First-principles data

SevenNet-0 (machine-learned potential) predicts that monoclinic ScAu₂FeO₄ (scandium gold iron oxide) [C2/m, No. 12] has a cell volume per atom of 13.6 A^3/atom. GFN1-xTB (tight binding) gives rhombohedral SnSi₃ (tin silicide) [R3m, No. 160] (uniaxial [0001] strain of +1.5%) (remark: without LO-TO splitting) a highest optical phonon frequency at Γ of 444 cm^-1. HSE06@PBE gives monoclinic HgZn₄S₃Se₂ [Cm, No. 8] a theoretical smallest valence-to-conduction band gap at the same k-point of 1.121 eV. HSE06@PBE gives tetragonal CdZnCl₄ (cadmium zinc chloride) [I-4, No. 82] a theoretical band gap of 5.01 eV. PBEsol gives hexagonal vanadium nitride (VN) [P6₃mc, No. 186] a lowest q = 0 optical phonon frequency ν_opt (minus sign if imaginary) of 108.4 cm^-1. PBE gives La2ScInO6 [P4/mmm] a formation energy per atom of -2.77 eV atom⁻¹. PBE gives tetragonal Ba₂TiMoO₆ (barium titanium molybdenum oxide) [P4/mmm, No. 123] an electronic density of states near the Fermi level (within about 0.2 eV) of 0.272 states/eV per atom. PBEsol gives rhombohedral GaBAs₂ [R3m, No. 160] a lattice parameter along the a axis of 3.691 Å, a cell length c of 18.48 Å, a theoretical density of 5.266 g/cm3, a mean NN distance of 2.177 Å, a minimum first-shell distance around Ga of 2.358 Å and a maximum first-shell bond length around gallium of 2.448 Å. r2SCAN predicts that fluorite cadmium fluoride [Fm-3m, No. 225] has a static εr of 7.9. Measurements on it find a static permittivity of 8.33 (300 K, 100 kHz to 10 MHz). PBEsol predicts that hexagonal Hf-Re compound HfRe₂ [P6₃/mmc, No. 194] (+1.5% (0001) biaxial strain) has a perpendicular strain ε⊥ along the (0001) normal of -1.421 %. r2SCAN gives orthorhombic ScCrH₂ (scandium chromium hydride) [Pmmm, No. 47] (+2% strain along [001], no Poisson relaxation) an electronic density of states near the Fermi level (within about 0.2 eV) of 0.295 states/eV per atom, an avg. Fermi velocity vF of 3.566 10⁵ m/s, a near-EF spin polarization of -4.49 % and a largest local spin magnetic moment μ_spin of 2.922 Bohr magnetons. PBE gives rhombohedral GeSnSeTe [R3m, No. 160] a cell volume per atom of 28.3 A^3/atom. PBEsol gives rhombohedral Y-Ir-Cu-Zn compound Y₄IrCuZn₂ [R-3m, No. 166] a lowest q = 0 optical phonon frequency ν_opt (minus sign if imaginary) of 71.31 cm^-1. HSE06@PBE predicts that hexagonal SnZnS₂ (tin zinc sulfide) [P-6m2, No. 187] has a theoretical smallest valence-to-conduction band gap at the same k-point of 2.209 eV. LDA gives trigonal CuBe₂As₂ (copper beryllium arsenide) [P-3m1, No. 164] a lowest q = 0 optical phonon frequency ν_opt (minus sign if imaginary) of 115.4 cm^-1. r2SCAN predicts that monoclinic Fe-Pt-Ni compound Fe₂PtNi [P2/m, No. 10] has an electronic density of states near the Fermi level (within about 0.2 eV) of 0.857 states/eV per atom, a near-EF spin polarization of -64.04 % and a largest local spin magnetic moment μ_spin of 3.044 Bohr magnetons. PET-OMat-S (machine-learned potential) gives InScZnO4 [R3m] (+1.6% biaxial strain in the (11-20) plane) an energy difference ΔE with respect to the unstrained lattice of 4.161 meV/atom and a mean in-plane normal stress in the tension-positive convention of 3.193 GPa. LDA gives trigonal Ru-Rh-Co compound RuRhCo₂ [P3m1, No. 156] a cell volume per atom of 11.8 A^3/atom. PBE gives rhombohedral Nb-Rh-Co-Al compound Nb₂RhCoAl₄ [R-3m, No. 166] (pressurized to 12 GPa) a largest local spin magnetic moment μ_spin of 1.175 Bohr magnetons. RPBE gives an isolated sheet of HfSnS₄ (hafnium tin sulfide) a theoretical band gap of 0.37 eV. GFN1-xTB (tight binding) gives wurtzite indium arsenide [P6₃mc, No. 186] (-1.5% (0001) biaxial strain) an energy difference ΔE with respect to the unstrained lattice of 3.397 meV/atom and a mean in-plane normal stress in the tension-positive convention of -1.298 GPa. MACE-MPA-0 (machine-learned potential) predicts that orthorhombic tungsten tetraboride (WB₄) [Immm, No. 71] has a B0 of 263 GPa. In the lab, WB4 (hexagonal hP10, P63/mmc) shows a bulk modulus of 262.5 GPa (single crystal, 295 K, single-crystal X-ray diffraction under pressure to 54 GPa). PBEsol gives monoclinic nickel diphosphide ((100) biaxial strain, ε∥ = +1.6%, ε⊥ = 0) an energy difference ΔE with respect to the unstrained lattice of 10.29 meV/atom and a mean in-plane normal stress in the tension-positive convention of 7.073 GPa. PET-OMat-S+D3(BJ) (machine-learned potential) predicts that TaNbP2 [Imm2] (+3% biaxial strain in the (100) plane) has a cell volume per atom of 16.1 A^3/atom. HSE03 gives tetragonal PrBiTe₂Cl₂ [P4mm, No. 99] a largest local spin magnetic moment μ_spin of 1.910 Bohr magnetons. SevenNet-l3i5 (machine-learned potential) gives orthorhombic ZrTiSi₂ (zirconium titanium silicide) [Pmc2₁, No. 26] (+2.4% (001) biaxial strain) an energy difference ΔE with respect to the unstrained lattice of 13.06 meV/atom and a mean in-plane normal stress in the tension-positive convention of 5.106 GPa. HSE06@PBE predicts that a sheet of Sb2Te3 (-2% biaxial strain in its plane) has a theoretical band gap of 1.10 eV. PET-MAD-S 1.6 (machine-learned potential) predicts that beta-silver selenide (+1.5% (001) biaxial strain) has a cell volume per atom of 20.2 A^3/atom. As measured, unstrained Ag2Se (P212121) has a volume of 19.80 Å³/atom (diffraction). LDA gives monoclinic ferrous chloride (FeCl₂) [C2/m, No. 12] (remark: not the ground state) a magnetic moment of 0.00 Bohr magnetons per atom. In experiments on FeCl2 (R-3m), the saturation moment per atom is 1.467 μB (single crystal, in a saturating field, 4.2 K, saturation magnetisation above the metamagnetic transition). rev-vdW-DF2 gives CdCl2-type nickel(II) chloride a cell volume per atom of 19.4 A^3/atom. In experiments on NiCl2 (R-3m), the volume is 20.31 Å³/atom (diffraction). PBE predicts that tetragonal NbCo₂P (niobium cobalt phosphide) [I4₁/amd, No. 141] has a magnetic moment of 0.00 Bohr magnetons per atom. MACE-MPA-0+D3(BJ) (machine-learned potential) predicts that ZrSiO4 [Cmmm] has a cell volume per atom of 10.4 A^3/atom. Experiment gives ZrSiO4 (I41/amd) a volume of 10.86 Å³/atom (diffraction).